r²SCAN run on YNi2Al3 in P6/mmm, hexagonal finished: formation energy from the elements = -0.7 eV/atom
r2SCAN+rVV10 run on Cs3(OH)3·2H2O in Amm2, orthorhombic finished: static dielectric constant ε0 = 10
HSE06 run on BaSiH2 in Pnma, orthorhombic finished: theoretical band gap Eg = 0.1 eV
r2SCAN+D4 run on AgS in C2/m, monoclinic finished: density ρ = 5.57 g/cm^3
r²SCAN run on NH4SnI3 in R3m, rhombohedral finished: mean atomic volume = 28 Å^3/atom
r²SCAN run on Li2CoSe2 in Pmma, orthorhombic finished: theoretical smallest direct gap = 0.99 eV
r²SCAN run on BaCu2O2 in Pna21 finished: mean atomic volume = 19 Å^3/atom; vs experiment: BaCu2O2 (I41/amd): volume 16.48 Å³/atom (diffraction)
r²SCAN run on Ra2SrSi2O7 in P-42_1m, tetragonal finished: mean atomic volume = 18 Å^3/atom
r²SCAN run on MnCuAl in I4mm, tetragonal finished: largest atomic magnetic moment = 3.65 μB, saturation magnetic polarisation Js = 0.00 T, magnitude of the spin polarization at the Fermi level = 0.0 %, FM stabilisation energy against the most favourable competing order = -23 meV per magnetic atom
the RPA on formation and cohesion (on PBEsol's orbitals) run on SnTe2S6 in P-3 finished: RPA cohesive energy = 2.75 eV/atom
HSE06 run on BaHfF6 in R-3, rhombohedral finished: mean atomic volume = 16 Å^3/atom
r²SCAN run on BaHgO2 in P-6m2, hexagonal finished: modulus of rigidity (G) = 12 GPa, modulus of elasticity = 32 GPa
HSE06 run on CdF2 in P-62m, hexagonal finished: formation energy from the elements = -2.2 eV/atom; vs experiment: CdF2 (Fm-3m): formation enthalpy -164.9 kcal/mol (298 K)
HSE06 run on CaAl2P2 in R-3m finished: theoretical band gap Eg = 0.8 eV
r2SCAN+rVV10 run on B2H5Cl in P2_1/m, monoclinic finished: density ρ = 1.12 g/cm^3, ΔE vs. competing phases = 1 meV per atom, cohesive energy (E_coh) = 3.43 eV/atom
r²SCAN run on Li2BeGeS4 in I-4, tetragonal finished: mean atomic volume = 18 Å^3/atom
r2SCAN+D4 run on NbSeBr in R3m, rhombohedral finished: magnetic moment per atom = 0.2 μ_B/atom
HSE06 run on Cu2ZnTiS4 in P-42m, tetragonal finished: theoretical smallest direct gap = 2.87 eV, density ρ = 3.53 g/cm^3
r2SCANh run on NdVO4 in I4_1/amd, tetragonal finished: density ρ = 4.97 g/cm^3
r²SCAN run on ScOs2O6 in C2/m, monoclinic (remark: the magnetic order is undecided) finished: largest atomic magnetic moment = 0.75 μB, saturation magnetic polarisation Js = 0.00 T, FM stabilisation energy against the most favourable competing order = -3 meV per magnetic atom
r²SCAN run on Nb2Mn3Fe in Ama2 finished: magnetic moment per atom = 0.0 μ_B/atom
r2SCAN+rVV10 run on cubic perovskite PbMoO3 finished: density ρ = 9.12 g/cm^3, ΔE vs. competing phases = 83 meV per atom, cohesive energy (E_coh) = 5.30 eV/atom, D(EF) = 0.30 per eV per atom
r²SCAN run on Mn2Ni2Zn in Imm2, orthorhombic finished: density ρ = 7.70 g/cm^3, ΔE vs. competing phases = 21 meV per atom, cohesive energy (E_coh) = 3.68 eV/atom, D(EF) = 0.41 per eV per atom
PBE run on KAu3Sn3 in Pmmn, orthorhombic finished: density ρ = 9.24 g/cm^3, ΔE vs. competing phases = -22 meV per atom, cohesive energy (E_coh) = 3.08 eV/atom, D(EF) = 0.37 per eV per atom